[GGA-PBEsol] TiAl2BaO6 (P4/mmm): formation energy from the elements = -2.7 eV atom⁻¹
[GGA-PBE] In2CO (P4/mmm): formation energy from the elements = 0.0 eV atom⁻¹
[MACE-MPA-0 (machine-learned potential)] Lu3Sb5O12 (I-43m): atomic volume = 16 Å3/atom
[HSE03] Mo2Ta2O11 (R-3m), at a pressure of 8 GPa: theoretical band-gap energy = 3.9 eV
[PET-OMat-S (machine-learned potential)] Cr2MnO4 (I41md) (remark: doubtful): atomic volume = 11 Å3/atom [lab value: Cr2MnO4 (Fd-3m): volume = 10.72 Å³/atom (diffraction)]
[r²SCAN] BaSb2 (P21/m), biaxially strained by -1.5% in the (001) plane: longest Sb bond length in the first coordination shell = 2.900 Å, lattice strain Δd/d0 of the (001) planes = 2.014 %
[GGA-PBE] NaLiO (I4/mmm) (remark: without LO-TO splitting): ω_max(Γ) = 561 cm-1
[rVV10] Pb4SSeTe2 (Pm) (remark: without LO-TO splitting): ω_max(Γ) = 180 cm-1
[HSE] Mg2ZnO3 (I4/mmm), -0.75% biaxial strain in the (001) plane: theoretical band-gap energy = 4.3 eV
[GGA-PBEsol] Ni9Fe2Mn (Cmmm), at a pressure of 6 GPa: near-Fermi-level density of states (DOS, window half-width ≈ 0.4 eV) = 0.829 states/eV per atom, spin polarisation near the Fermi level = -30.75 %, maximum local spin moment = 3.169 μB
[r²SCAN] ZnNaAs (P4/nmm) (remark: without LO-TO splitting): ω_max(Γ) = 228 cm-1
[GGA-PBE] SnGeSi2O8 (C2), biaxially strained by -1.5% in the (001) plane: E_strain = 0.906 meV atom⁻¹, mean in-plane stress σ∥ (positive = tensile) = -0.608 GPa